We ran MACE-MPA-0+D3(BJ) (machine-learned potential) on normal spinel MnGa<sub>2</sub>O<sub>4</sub> (remark: without LO-TO splitting) and found that its highest optical phonon frequency at Γ is 667 cm^-1.
We ran PBEsol on Ca<sub>3</sub>Ag<sub>3</sub>P<sub>2</sub>Bi (space group P-6, hexagonal) (remark: without LO-TO splitting) and found that its highest optical phonon frequency at Γ is 246 cm^-1.
We ran r2SCAN+SOC on vacancy-ordered double perovskite Cs2SnCl6 (space group Fm-3m) (remark: without LO-TO splitting) and found that its highest optical phonon frequency at Γ is 299 cm^-1. Measurements on Cs2SnCl6 (Fm-3m) find a highest zone-centre phonon of 308 cm⁻¹ (vacancy-ordered double perovskite, powder, Raman spectroscopy).
We ran SevenNet-0 (machine-learned potential) on ordered TiPdGe<sub>0.5</sub>Si<sub>0.5</sub> (space group Pmn2<sub>1</sub>, orthorhombic) (remark: without LO-TO splitting) and found that its highest optical phonon frequency at Γ is 330 cm^-1.